compound; symmetry; system; functional; remark; atomic volume [Å³ per atom]; measured
MoVP2I2; P-6m2; at 0.5 GPa; DFT-LDA; doubtful; 21.1; -
monoclinic HfTaSi8C10; Cm, no. 8; -; GFN1-xTB (tight binding); -; 12.0; -
cubic K3MoF6; Fm-3m, no. 225; -; DFT (PBE); -; 19.0; -
tetragonal PbZnSTe; P4/mmm, no. 123; at a pressure of 1 GPa; r2SCAN meta-GGA; -; 25.2; -
rocksalt CdSe; -; initially in the B1 phase; revPBE+D3(BJ); -; 22.4; CdSe (P63mc): volume 28.05 Å³/atom (diffraction)
rhombohedral LiMg2Cd3O8; R3m, no. 160; -; DFT (PBEsol); -; 12.4; -
CaMgF4; Cmc21; -; PBE+D3; -; 12.8; -
tetragonal Pt2GeSi; P4/mmm, no. 123; -; DFT (PBE); -; 15.8; -